crystal	space group	case	functional	result	lab value
MnCoPd	P3m1, #156	-	DFT-PBEsol	formation energy 0.19 eV per atom	-
Mn2SO6	P4_2/mnm, #136	-	PBE+U	magnetic moment 0.00 μB per atom	-
rhombohedral BaTiO3	R3m	-	AM05	hole mass (harmonic mean over directions) 1.504 m_e	-
As2CO5	Imm2, #44	-	PBE+D3(BJ)	hole mass (harmonic mean over directions) 1.710 m_e	-
PbH2GeO4	I-42d, #122	-	DFT-PBEsol	theoretical band gap 3.82 eV	-
ZnTe	P6_422, #181	-	DFT-PBEsol	volume 25.1 Å³ per atom	ZnTe (F-43m): volume 28.22 Å³/atom (diffraction)
Li2Ca4AgCd	R-3m, #166	-	PET-MAD-S 1.6 (machine-learned potential)	formation energy -0.19 eV per atom	-
ScSi2NbO8	I-4m2, #119	(001) in-plane biaxial strain of +2.4%	DFT-PBE	hole mass (harmonic mean over directions) 2.264 m_e; energy relative to the unstrained cell 11.92 meV/atom; mean in-plane stress, positive in tension 7.258 GPa	-
ordered Ge0.125Si0.875	Cm, #8	under 0.5 GPa pressure	GFN1-xTB (tight binding)	volume 22.1 Å³ per atom	-
MnFeCoNi5	Pmmm, #47	-	SevenNet-0 (machine-learned potential)	shear modulus (Hill average) 57.84 GPa; Young's modulus (Hill average) 154.1 GPa; Poisson's ratio (Hill average) 0.332; longitudinal speed of sound in a polycrystal 5.157 km/s; transverse speed of sound in a polycrystal 2.585 km/s; elastic Debye temperature 386.9 K	-
rutile GeO2	P4_2/mnm, #136	under biaxial strain of +2.4% in the (001) plane, other dimensions fixed	DFT-PBE	lowest optical phonon at the zone centre (negative if imaginary) 165.4 cm⁻¹	-
MgNiClBr3	-	isolated sheet	WC	largest spin moment on one atom 1.371 μB	-